Calculated properties

* Li2PtO3 (C2/m), +0.75% uniaxial strain along [100]: r²SCAN maximum distance from Pt to its first-shell neighbors 2.035 Å, avg. transverse strain ε$_{T}$ -0.222 %
* BaCdOS (P6$_{3}$mc, hexagonal): r²SCAN (remark: without LO-TO splitting) highest Γ-point phonon frequency 519 cm⁻¹
* Ti$_{2}$Mo intermetallic (Cmcm, orthorhombic): SCAN density of electronic states g(E) within roughly 0.2 eV on either side of the Fermi level 1.207 states/eV per atom
* wurtzite CdTe, ε = +1% along [0001], all other strain components zero: optB88-vdW (remark: without LO-TO splitting) highest Γ-point phonon frequency 136 cm⁻¹; vs experiment: unstrained CdTe (F-43m): highest zone-centre phonon 141 cm⁻¹ (Raman scattering)